{"compound": "Hg₂AgBTe₄", "space_group": "I-4", "method": "PET-OMat-S (machine-learned potential)", "elastic constant C44 [GPa]": 22.22, "Poisson's ratio (Hill average)": 0.331, "longitudinal speed of sound in a polycrystal [km/s]": 3.010, "transverse speed of sound in a polycrystal [km/s]": 1.513, "elastic Debye temperature [K]": 161.6}
{"compound": "WBa₂O₅", "space_group": "Pnma", "system": "[100] axis strained uniaxially by +1.2%", "method": "RS-DDH", "theoretical smallest direct gap [eV]": 5.005, "expt.": "unstrained WBa2O5 (Pnma): band gap = 3.9 eV (powder, UV-vis diffuse reflectance)"}
{"compound": "Heusler Pd₂MgSb", "method": "LDA", "bulk modulus [GPa]": 134}
{"compound": "BiScSr₂O₆", "space_group": "R-3", "method": "r²SCAN", "remark": "doubtful", "hole mass (harmonic mean over directions) [m_e]": 3.106}
{"compound": "Ga₂MgSiSb₄", "space_group": "I-42m", "method": "GGA-PBEsol", "bulk modulus [GPa]": 49}
{"compound": "TiHf₂SiC₄", "space_group": "P3m1", "method": "GGA-PBEsol", "remark": "without LO-TO splitting", "highest zone-center phonon frequency [cm⁻¹]": 761}
{"compound": "Cd₅ZnNi₄Pd₂", "space_group": "I4/mmm", "system": "P = 6 GPa", "method": "r²SCAN-L", "density of states within about 0.4 eV of the Fermi level [states/eV per atom]": 0.407}
{"compound": "La3CdAl3Ge2", "space_group": "P-62m", "method": "GGA-PBEsol", "volume [Å³ per atom]": 23}
{"compound": "Rb₂Cs₂TeHI", "space_group": "Imm2", "method": "rev-vdW-DF2", "mean electron effective mass [electron masses]": 0.42}
{"compound": "Nb₃Ti₃C₄Si₂", "space_group": "P3m1", "method": "r²SCAN", "volume [Å³ per atom]": 13}
{"compound": "VInO₄-V", "system": "-0.75% equibiaxial strain in (100)", "method": "r²SCAN", "static dielectric constant": 31}
{"compound": "Au₆Mg₃Ca₂Li", "space_group": "Cmmm", "method": "r²SCAN", "mean distance from Li to its 14 nearest neighbours [Å]": 3.162}
{"compound": "CuNiRhHf", "space_group": "Pmmm", "system": "-0.8% equibiaxial strain in (001)", "method": "r²SCAN+rVV10", "density of states within about 0.2 eV of the Fermi level [states/eV per atom]": 0.265, "mean Fermi velocity [10⁵ m/s]": 3.069, "energy relative to the unstrained cell [meV/atom]": 1.794, "mean in-plane stress, positive in tension [GPa]": -2.675}
{"compound": "MgCd3S3Se", "space_group": "P3m1", "system": "+2.4% biaxial strain in the (0001) plane", "method": "WC", "theoretical band gap [eV]": 1.0}
{"compound": "B₄NP₃", "space_group": "P3m1", "method": "HSE06", "remark": "doubtful", "mean electron effective mass [electron masses]": 0.37}
{"compound": "AlInCu₂SeS₃", "space_group": "P1", "method": "PET-MAD-S 1.6 (machine-learned potential)", "formation energy [eV per atom]": -0.8}
{"compound": "NaBTiO₄", "space_group": "I-4", "method": "GGA-PBEsol", "formation energy [eV per atom]": -2.7}
{"compound": "Zn₃CdS₃Te", "space_group": "Cm", "method": "r²SCAN", "mean electron effective mass [electron masses]": 0.17}
{"compound": "Zr₂BaAs₂", "space_group": "I4/mmm", "method": "GGA-PBEsol", "bulk modulus [GPa]": 51}
{"compound": "Sn₂Li₂Se₃", "space_group": "C2/m", "method": "HSE06", "volume [Å³ per atom]": 25}
{"compound": "Cu₅Co", "space_group": "P4/mmm", "method": "MACE-MPA-0 (machine-learned potential)", "bulk modulus [GPa]": 138}
{"compound": "ordered Ge₀.₂Si₀.₈C", "space_group": "P3m1", "method": "GFN1-xTB (tight binding)", "volume [Å³ per atom]": 11}
{"compound": "Mg₃S₂Se", "space_group": "Immm", "method": "GGA-PBEsol", "lowest optical phonon at the zone centre (negative if imaginary) [cm⁻¹]": 120.9, "mean electronic relative permittivity": 5.851, "long-wavelength refractive index (mean over directions)": 2.419}
{"compound": "VNbBr₆", "space_group": "I4/mmm", "method": "GGA-PBEsol", "remark": "doubtful", "largest spin moment on one atom [μB]": 2.250}